Simulation summary

According to r²SCAN+rVV10, InRuO4 (P21/c) has a cell volume per atom of 11.6 Å³/atom.
According to r2SCAN, Cd31RuO16Te16 (C2) has a formation energy of -0.75 eV atom⁻¹.
At the r2SCAN level, Mn3Ni9Ga4 (P4/mmm) shows a modulus of rigidity of 69 GPa and a Young's modulus of 184 GPa.
According to r2SCAN, AgIn2 (Fm-3m) has a cell volume per atom of 24.1 Å³/atom. In the lab, AgIn2 (I4/mcm) shows a volume of 22.17 Å³/atom (diffraction).
At the band alignment in G0W0 (on r²SCAN's bands) level, a (010) slab of GaSbO4 (Cmmm) shows an electron affinity from one-shot GW of 5.94 eV.
At the r2SCAN level, interstitial Li in Ti3MoC3 (Cmcm) shows a binding energy of a single interstitial Li atom of -2.87 eV, an intercalation voltage for one added Li atom of -2.87 V, a relaxation volume of one Li interstitial of 7.7 Å³ and a net cell magnetic moment change ΔM for one added Li atom of 0.00 μ_B.
According to r2SCAN, Bi15Sc16RuO48 (R3) has a bulk modulus K of 102 GPa.
At the r2SCAN level, CaCdBi2 (I4/mmm) shows a magnetic moment of 0.00 μ_B/atom.